First-principles data

HfSSe, ultrathin sheet, -1% equibiaxial in-plane strain
functional: LDA
remark: without LO-TO splitting
highest Γ-point phonon frequency: 321 cm⁻¹

In2SeS, ultrathin sheet
functional: PET-MAD-S 1.6 (machine-learned potential)
remark: without LO-TO splitting
highest Γ-point phonon frequency: 281 cm⁻¹

Ni2InAl3 (space group Fmm2)
functional: MACE-MPA-0 (machine-learned potential)
remark: without LO-TO splitting
highest Γ-point phonon frequency: 298 cm⁻¹

Li2TaPO6 (space group P4/m), under 4 GPa pressure
functional: MACE-MPA-0+D3(BJ) (machine-learned potential)
remark: without LO-TO splitting
highest Γ-point phonon frequency: 925 cm⁻¹

MgHgZn2Te4 (space group P-4m2)
functional: PBE+D3
remark: without LO-TO splitting
highest Γ-point phonon frequency: 294 cm⁻¹

ZrTi2 (space group P6/mmm)
functional: SevenNet-0 (machine-learned potential)
remark: without LO-TO splitting
highest Γ-point phonon frequency: 135 cm⁻¹

SiGe7 (space group P-43m), biaxial ε∥ = -1.6%, (111) plane
functional: PET-OMAD-S (machine-learned potential)
remark: without LO-TO splitting
highest Γ-point phonon frequency: 384 cm⁻¹

Nb3TaSi8 (space group C222)
functional: PET-OMat-S (machine-learned potential)
remark: without LO-TO splitting
highest Γ-point phonon frequency: 410 cm⁻¹

Ge5Si3 (space group P3m1), +3.6% [1-100] uniaxial strain, lateral dimensions fixed
functional: PBEsol
remark: without LO-TO splitting
highest Γ-point phonon frequency: 452 cm⁻¹

NbMnCoTl (space group F-43m)
functional: SevenNet-l3i5 (machine-learned potential)
remark: not the ground state; without LO-TO splitting
highest Γ-point phonon frequency: 188 cm⁻¹

Cd3Hg2S3Se2 (space group R3m), -1.5% biaxial strain parallel to (0001), zero out-of-plane strain
functional: r2SCAN
remark: without LO-TO splitting
highest Γ-point phonon frequency: 296 cm⁻¹

Al4PSb3 (space group Pmm2), +2% biaxial strain in the (001) plane
functional: PBEsol
remark: without LO-TO splitting
highest Γ-point phonon frequency: 385 cm⁻¹

hexagonal GaN
functional: PBE
remark: without LO-TO splitting
highest Γ-point phonon frequency: 656 cm⁻¹
experiment: highest zone-centre phonon 692 cm⁻¹ (300 K, inelastic x-ray scattering)

Ga2TeSe (space group P-6m2), under 1 GPa pressure
functional: PBE+D3(BJ)
remark: without LO-TO splitting
highest Γ-point phonon frequency: 297 cm⁻¹

CoPtNiAl (space group Pmmm)
functional: EAM (force field)
remark: without LO-TO splitting
highest Γ-point phonon frequency: 316 cm⁻¹

AuCuSnIn (space group P3m1)
functional: PET-MAD-S 1.6 (machine-learned potential)
remark: without LO-TO splitting
highest Γ-point phonon frequency: 200 cm⁻¹